Computed values

[HSE] CoFe2Ga2Rh3 [Fmmm]: density of states within about 0.4 eV of the Fermi level = 0.200 states/eV per atom, spin polarisation near the Fermi level = 57.08 %, highest zone-centre vibration of the computed cell = 283.3 cm⁻¹, largest spin moment on one atom = 3.610 μB, energy of mixing from Co2FeGa and Rh2FeGa in the P4/mmm structure = -20.80 meV/atom
[r2SCAN+rVV10] Ta2VFe2Co [C2/m] (remark: doubtful): density of states within about 0.4 eV of the Fermi level = 1.006 states/eV per atom, spin polarisation near the Fermi level = -9.52 %, largest spin moment on one atom = 2.284 μB
[HSE] ScHf3Ti2 [Amm2]: density of states within about 0.4 eV of the Fermi level = 0.588 states/eV per atom, shear modulus (Hill average) = 64.25 GPa, Young's modulus (Hill average) = 159.2 GPa, highest zone-centre vibration of the computed cell = 248.1 cm⁻¹, energy of mixing from ScTi5 and ScHf5 in the P-62m structure = 39.56 meV/atom, Poisson's ratio (Hill average) = 0.239
[DFT-LDA] CoInSc2 [Cmmm]: density of states within about 0.4 eV of the Fermi level = 0.634 states/eV per atom, spin polarisation near the Fermi level = 0.64 %, largest spin moment on one atom = 0.596 μB
[DFT-LDA] GeS2Se2Si [C2/m]: density of states within about 0.4 eV of the Fermi level = 0.243 states/eV per atom
[GGA-PBEsol] theta-MnN [I4/mmm], +3% uniaxial strain along [110], other dimensions held: density of states within about 0.4 eV of the Fermi level = 0.493 states/eV per atom, highest zone-centre vibration of the computed cell = 517.8 cm⁻¹, largest spin moment on one atom = 2.849 μB, energy relative to the unstrained cell = 9.047 meV/atom, uniaxial stress, positive in tension = 10.67 GPa; vs experiment: unstrained MnN (theta-MnN, tetragonally distorted NaCl type, I4/mmm): ordered moment = 3.3 μB (for Mn, 300 K, neutron powder diffraction)
[r²SCAN] Rh3PdPt2O6 [C2/m]: density of states within about 0.4 eV of the Fermi level = 0.162 states/eV per atom, highest zone-centre vibration of the computed cell = 685.7 cm⁻¹, energy of mixing from RhPdO2 and RhPtO2 in the R-3m structure = 1.789 meV/atom
[r²SCAN] As3Bi4Hf4Sb [I4mm] (remark: doubtful): density of states within about 0.4 eV of the Fermi level = 0.190 states/eV per atom
[r²SCAN] Al3Pd2Rh [P-3m1]: density of states within about 0.4 eV of the Fermi level = 0.425 states/eV per atom, shear modulus (Hill average) = 48.32 GPa, Young's modulus (Hill average) = 133.4 GPa, highest zone-centre vibration of the computed cell = 295.7 cm⁻¹, energy of mixing from RhAl and PdAl in the Pm-3m structure = 38.27 meV/atom, Poisson's ratio (Hill average) = 0.380
[r²SCAN] HfPd4TiZr6 [I4mm]: density of states within about 0.4 eV of the Fermi level = 0.692 states/eV per atom, highest zone-centre vibration of the computed cell = 238.8 cm⁻¹, energy of mixing from HfZr3Pd2 and TiZr3Pd2 in the P4mm structure = 3.940 meV/atom
[SCAN] Ir2LaNbTa [F222]: density of states within about 0.4 eV of the Fermi level = 0.590 states/eV per atom
[HSE] Co6GaSn4Zn [P6/mmm]: density of states within about 0.4 eV of the Fermi level = 0.276 states/eV per atom, spin polarisation near the Fermi level = -12.22 %, largest spin moment on one atom = 1.717 μB
[r²SCAN] S2Se2SnTa [C2/m]: density of states within about 0.4 eV of the Fermi level = 0.305 states/eV per atom
[GGA-PBEsol] B2O4Pd [C2/c]: density of states within about 0.4 eV of the Fermi level = 0.295 states/eV per atom
[r²SCAN] CdSi [Pnma], on the lattice of MgSi: density of states within about 0.4 eV of the Fermi level = 0.239 states/eV per atom
[r²SCAN] ordered Hf1.5Zr0.5Rh [P4mm]: density of states within about 0.4 eV of the Fermi level = 0.728 states/eV per atom